GeSiO4 in C2221 | r²SCAN | calculated lowest direct band-gap energy E_dir: 5.196 eV
rock salt AgCl in Fm-3m, pressure: 1 GPa | GFN1-xTB (tight binding) | calculated lowest direct band-gap energy E_dir: 3.154 eV; vs experiment: AgCl (Fm-3m) at ambient pressure: smallest direct gap 5.15 eV (single crystal, direct transition at zone centre)
Rb2Cd2Cl3I3 in P-4m2, with the lattice vectors of Cs2Cd2Cl3I3 | HSE06 | calculated lowest direct band-gap energy E_dir: 1.841 eV
BN in Fmm2 | HSE06 | calculated lowest direct band-gap energy E_dir: 5.916 eV; vs experiment: BN (hexagonal (h-BN), P63/mmc): smallest direct gap 6.45 eV (film, doped, 300 K, photocurrent excitation spectroscopy)
LaBN2 in P-1, -3% equibiaxial strain in (010) | GGA-PBEsol | calculated lowest direct band-gap energy E_dir: 2.040 eV
ZnSe2O5 in Pbcn | r²SCAN | calculated lowest direct band-gap energy E_dir: 3.514 eV
Na2Bi2S3Se in Imm2, uniaxial [010] strain of -2.4% | GGA-PBE | calculated lowest direct band-gap energy E_dir: 0.801 eV
SiC7 in P-43m, +2.4% biaxial strain in (001), no Poisson relaxation | GGA-PBE | calculated lowest direct band-gap energy E_dir: 2.528 eV